Task: estimate the GGA-PBE result for Ag4BrCl3 (space group Pm-3m).
Answer: static k value 17.6

Q: What does GGA-PBE give for In3AlMg2S8 (space group R-3m)?
A: The static k value is 12.4.

Q: What does GGA-PBEsol give for CdMgTe2 (space group P3m1) (remark: doubtful)?
A: The static k value is 9.4.

Q: What does GGA-PBE give for jadeite (AlNaSi2O6)?
A: The static k value is 7.6.
In the lab, it shows a static permittivity of 10 (jadeite, 298 K).

Q: What does GGA-PBEsol give for wurtzite MgTe (space group P63mc)?
A: The static k value is 7.9.
In experiments on MgTe (P63mc), the static permittivity is 6.1 (β, wurtzite).

Task: estimate the GGA-PBE result for InAlN2 (space group Cm) (remark: doubtful).
Answer: static k value 11.3

Q: What does GGA-PBEsol give for NaAlO2 (space group P41212)?
A: The static k value is 6.3.

Q: What does GGA-PBEsol give for Al4PSb2As (space group Pmm2) (remark: doubtful)?
A: The static k value is 12.7.

Task: estimate the r2SCAN meta-GGA result for TiZrAl4O10 (space group Amm2).
Answer: static k value 26.2

Task: estimate the GGA-PBEsol result for Th2O2SeS (space group P4mm) (remark: doubtful).
Answer: static k value 25.2

Q: What does GGA-PBEsol give for gamma-copper(I) iodide (space group F-43m) (remark: doubtful)?
A: The static k value is 7.8.
In the lab, it shows a static permittivity of 6.5.

Task: estimate the DFT-LDA result for HfSiO4 (space group I41/amd).
Answer: static k value 11.4
In experiments on it, the static permittivity is 9.71 (powder, LCR meter at 1 MHz).

Task: estimate the GGA-PBEsol result for YInAlGaO6 (space group R3).
Answer: static k value 16.2

Q: What does GGA-PBE give for rhombohedral LaAlO3 (space group R-3c)?
A: The static k value is 29.4.
In experiments on it, the static permittivity is 24.1 (single crystal, K11 and K33 about equal, at 145 GHz).

Task: estimate the GGA-PBE result for rock-salt ZnO (space group Fm-3m) (remark: doubtful).
Answer: static k value 30.2
Experimentally, ZnO (P63mc) has a static permittivity of 8.33.

Q: What does GGA-PBEsol give for silver tetrafluoroaurate (space group I4/mcm) (remark: doubtful)?
A: The static k value is 7.0.